| crystal | symmetry | theory | remark | result | measured |
|---|---|---|---|---|---|
| gallium nitride (GaN) | - | RPBE | of the electrons alone, at long wavelengths | n 2.47; linear birefringence 0.0387 | refractive index 2.35 (wurtzite, at 1000 nm) |
| CsCl-type RuSc | - | r²SCAN | - | V/N 16.3 A^3/atom | volume 16.43 Å³/atom (diffraction) |
| skutterudite Fe4CeP12 | - | BEEF-vdW | - | magnetic moment per atom 0.00 μ_B/atom | - |
| Gd2O3 | Ia-3 | r2SCANh | - | magnetic moment per atom 0.00 μ_B/atom | - |
| zirconium germanide (Zr5Ge3) | P63/mcm, no. 193 | r2SCANh | - | V/N 19.8 A^3/atom | - |
| γ′-Ni3Al | Pm-3m | MS2 | - | longitudinal sound speed 6.72 km s⁻¹; shear-wave speed 3.75 km s⁻¹; Debye temperature 551 K | Debye temperature 462 K (from elastic constants, from measured elastic moduli) |
| α-MnS | - | HSE06+D3 | D3 may have made this false | Mn spin moment 4.37 Bohr magnetons | ordered moment 5 μB (α, for Mn, low temperature, neutron diffraction) |
| barium manganese fluoride (BaMnF4) | Cmc21, no. 36 | r2SCAN+D3 | - | heat of formation -3.57 eV/atom | - |
| Pb4FeSb6S14 | P21/c | r2SCAN+D3 | D3 may have made this false | heat of formation -0.46 eV/atom | - |
| barium yttrium copper oxide (Ba2YCu4O8) | Cmmm, no. 65 | HSE06+D3 | - | heat of formation -1.77 eV/atom | - |
| gold iodide (AuI) | P42/ncm, no. 138 | SCAN | - | heat of formation -0.07 eV/atom | formation enthalpy 0 eV/atom (298 K) |
| C15 Rh2La | Fd-3m, no. 227 | r2SCAN0 | - | V/N 18.3 A^3/atom | volume 18.49 Å³/atom (diffraction) |
| Td-WTe2 | - | r2SCAN-L | - | W spin moment 0.00 Bohr magnetons | - |
| EuGe2-type SrGe2 | - | r²SCAN | - | V/N 25.4 A^3/atom | volume 25.11 Å³/atom (diffraction) |
| barium vanadium oxide (BaV6O11) | P63/mmc, no. 194 | r2SCAN+U | - | bulk modulus 188 GPa | - |
| Rb2In2(Te4O10)(TeO3)2 | P-1 | PBE0 | - | heat of formation -1.26 eV/atom | - |